Simulation summary

Q: What does DFT-PBE give for InGaAsP in Pmm2, #25?
A: The average volume per atom is 25.0 Å3/atom.

Task: estimate the DFT-PBE result for MnAuP in P-62m, #189 (lattice parameters set to MnNiP values).
Answer: magnetic moment 0.45 μB/atom

Q: What does SCAN give for rock salt calcium monoselenide (+1.5% strain along [110], no Poisson relaxation) (remark: doubtful)?
A: The conduction-band effective mass is 0.40 mₑ.

Task: estimate the DFT-PBE result for MnZnTe2 in R3m, #160 (remark: not the ground state; doubtful: it includes the strain energy of another functional's geometry).
Answer: energy relative to the P-3m1 phase -164.5 meV/atom

Q: What does DFT-PBEsol give for GeSc2SeTe3 in Imm2, #44 (uniaxial strain ε = +0.8% along [010])?
A: The total energy per atom referenced to zero strain is 0.588 meV/atom and the uniaxial stress σ (positive in tension) is 1.046 GPa.

Q: What does DFT-PBE give for AlB2P2Sb in P3m1, #156 (external pressure of 5 GPa) (remark: without LO-TO splitting)?
A: The ω_max(Γ) is 731 cm^-1.

Task: estimate the DFT-r2SCAN result for ScLuAl2O6 in P2_1/c, #14 (external pressure of 9 GPa).
Answer: cell parameter a 7.746 Å, cell parameter along the b axis 5.188 Å, unit-cell parameter c 5.223 Å, mass per unit volume 5.886 g cm⁻³, average nearest-neighbor distance ⟨dNN⟩ 1.844 Å and minimum distance from Al to its nearest neighbors 1.722 Å

Q: What does revPBE give for MoRu9 in P-6m2 (-1.5% biaxial strain in the (0001) plane)?
A: The DOS near EF (about ±0.2 eV) is 0.851 states/eV per atom.

Q: What does WC give for Sc2AlIn3N6 in P2/m?
A: The theoretical minimum direct band gap is 1.105 eV.

Task: estimate the DFT-PBEsol result for ZnCuO2 in P4mm, #99.
Answer: mean carrier speed at the Fermi energy 5.231 10⁵ m/s

Q: What does DFT (LDA) give for WPF in P-6m2 (at 2 GPa)?
A: The theoretical energy gap is 0.00 eV.

Q: What does PET-OMat-S (machine-learned potential) give for RuPt in P-6m2, #187 (ε_biax = +1.5% in the (11-20) plane)?
A: The average volume per atom is 14.9 Å3/atom.

Q: What does SevenNet-l3i5 (machine-learned potential) give for NaTl-type lithium aluminide (ε_biax = -1.5% in the (001) plane)?
A: The minimum optical phonon frequency ω_min at the Γ point (imaginary modes negative) is 225.9 cm^-1.

Task: estimate the PBE0 result for ordered Sn0.25Si0.75 in P-4m2, #115.
Answer: theoretical energy gap 1.46 eV

Q: What does DFT-PBE give for Zr4Co7Ge6 in Im-3m (+3% uniaxial strain along [001])?
A: The average volume per atom is 14.6 Å3/atom.

Q: What does DFT-PBE give for CrPtS4 in P2/m (-0.75% uniaxial strain along [001])?
A: The magnetic moment is 0.42 μB/atom.

Q: What does r2SCAN+D3(BJ) give for MoReS4 in Pm (+0.5% uniaxial strain along [100])?
A: The maximum first-shell bond length around sulfur is 2.454 Å and the mean ε_trans is -0.128 %.

Q: What does DFT-r2SCAN give for lead zirconate titanate 50/50 in P4mm, #99?
A: The energy relative to the Amm2 phase is -7.55 meV/atom.

Task: estimate the rSCAN result for strontium aluminum niobate in P4/mmm, #123.
Answer: average volume per atom 12.2 Å3/atom

Task: estimate the r2SCANh result for vacancy-ordered double perovskite cesium hexachlorotellurate (external pressure of 1 GPa).
Answer: theoretical minimum direct band gap 3.551 eV

Task: estimate the DFT-PBE result for rock salt lithium chloride.
Answer: conduction-band effective mass 0.46 mₑ

Task: estimate the PET-OMat-S (machine-learned potential) result for ReMoO6 in P2/m, #10.
Answer: bulk elastic modulus 150 GPa

Q: What does DFT (LDA) give for B2 ZrRu?
A: The average volume per atom is 16.6 Å3/atom.
As measured, ZrRu (Pm-3m) has a volume of 17.16 Å³/atom (diffraction).

Q: What does DFT-PBE give for ordered Au2Sb0.5As0.5 in P4mm, #99?
A: The average volume per atom is 20.7 Å3/atom.

Q: What does r2SCAN+D4 give for ordered Mg0.75Zn0.25O in Cmmm, #65?
A: The average volume per atom is 9.3 Å3/atom.

Q: What does optB86b-vdW give for NaLiTaNbO6 in R3, #146?
A: The hole effective mass (harmonic mean over directions) is 2.295 mₑ.

Task: estimate the DFT-r2SCAN result for Hf2ZrTiO8 in I-42m, #121.
Answer: average volume per atom 10.9 Å3/atom

Task: estimate the DFT (LDA) result for Sc2ZnSi in P4/mmm, #123.
Answer: average volume per atom 16.9 Å3/atom

Task: estimate the DFT-PBE result for Co3Ni2Si10 in Immm (-2% biaxial strain in the (100) plane).
Answer: cell parameter a 3.852 Å, cell parameter along the b axis 5.273 Å, unit-cell parameter c 18.66 Å, mass per unit volume 5.040 g cm⁻³, average nearest-neighbor distance ⟨dNN⟩ 2.275 Å and minimum distance from Si to its nearest neighbors 2.255 Å

Q: What does PET-OMat-S (machine-learned potential) give for Ga2InN3 in P-3m1?
A: The formation enthalpy is 0.11 eV per atom.

Task: estimate the DFT-PBE result for Mg6VMn6 in C222, #21.
Answer: maximum local spin moment 2.910 Bohr magnetons

Task: estimate the SevenNet-0+D3(BJ) (machine-learned potential) result for K2BaMgP2O8 in P-3m1, #164.
Answer: formation enthalpy -2.71 eV per atom